formula, symmetry, case, experiment, functional, remark, result
Pt₆GaPb, "P4/mmm, no. 123", +1.5% biaxial strain in the (100) plane, -, DFT (r2SCAN), -, lattice parameter c 8.144 Å; volumetric mass density 18.48 g/cm^3; mean nearest-neighbor separation 2.749 Å; shortest Pb–neighbor distance in the first coordination shell 2.827 Å; largest Pb–ligand distance in the first coordination shell 2.965 Å; relative change in the (100) interplanar spacing -2.003 %
V₂H, "I4₁/amd, no. 141", +2% biaxial strain in the (100) plane, "unstrained V2H (β1, tetragonal, I41/amd): a = 6.001, c = 6.619 Å", DFT-PBE, -, lattice parameter c 6.828 Å; volumetric mass density 5.770 g/cm^3; mean nearest-neighbor separation 1.834 Å; shortest H–neighbor distance in the first coordination shell 1.833 Å; largest H–ligand distance in the first coordination shell 1.835 Å; relative change in the (100) interplanar spacing -1.637 %
CdS, "P6₃mc, no. 186", +0.5% biaxial strain in the (10-10) plane, "unstrained CdS (greenockite, P63mc): density 4.9 g/cm³ (298 K, specific gravity)", DFT-PBEsol, -, lattice parameter c 27.06 Å; volumetric mass density 4.814 g/cm^3; mean nearest-neighbor separation 2.528 Å; shortest Cd–neighbor distance in the first coordination shell 2.528 Å; largest Cd–ligand distance in the first coordination shell 2.531 Å; relative change in the (10-10) interplanar spacing -0.546 %
3R-InSe, -, -2% uniaxial strain along [11-20], "unstrained InSe (rhombohedral, R3m): a = 4.02, c = 25.05 Å, density 5.59 g/cm³", PBE+D3(BJ), -, lattice parameter c 25.05 Å; volumetric mass density 5.540 g/cm^3; mean nearest-neighbor separation 2.653 Å; shortest In–neighbor distance in the first coordination shell 2.652 Å; largest In–ligand distance in the first coordination shell 2.792 Å; mean lateral strain ε_lat 0.540 %
BaCo2Bi2O, P4/mmm, -2.25% biaxial strain in the (001) plane, -, DFT-PBE, doubtful, lattice parameter c 9.528 Å
FeCoB₂, "I-4m2, no. 119", -1% uniaxial strain along [100], -, DFT-PBEsol, -, lattice parameter c 14.61 Å; volumetric mass density 7.374 g/cm^3; mean nearest-neighbor separation 1.941 Å; shortest B–neighbor distance in the first coordination shell 1.790 Å; largest B–ligand distance in the first coordination shell 1.802 Å; mean lateral strain ε_lat 0.318 %
VNbO4, I-4m2, +0.5% biaxial strain in the (100) plane, -, DFT-PBEsol, -, lattice parameter c 9.683 Å; volumetric mass density 4.787 g/cm^3; mean nearest-neighbor separation 1.969 Å; shortest O–neighbor distance in the first coordination shell 1.963 Å; largest O–ligand distance in the first coordination shell 2.029 Å; relative change in the (100) interplanar spacing -0.461 %
LaAgSb₂, "P4/nmm, no. 129", -2.4% biaxial strain in the (100) plane, "unstrained LaAgSb2 (tetragonal ZrCuSiAs-type, P4/nmm): c = 10.891 Å (300 K, powder XRD)", DFT (r2SCAN), -, lattice parameter c 10.79 Å; volumetric mass density 7.821 g/cm^3; mean nearest-neighbor separation 3.011 Å; shortest Sb–neighbor distance in the first coordination shell 2.840 Å; largest Sb–ligand distance in the first coordination shell 3.410 Å; relative change in the (100) interplanar spacing 1.840 %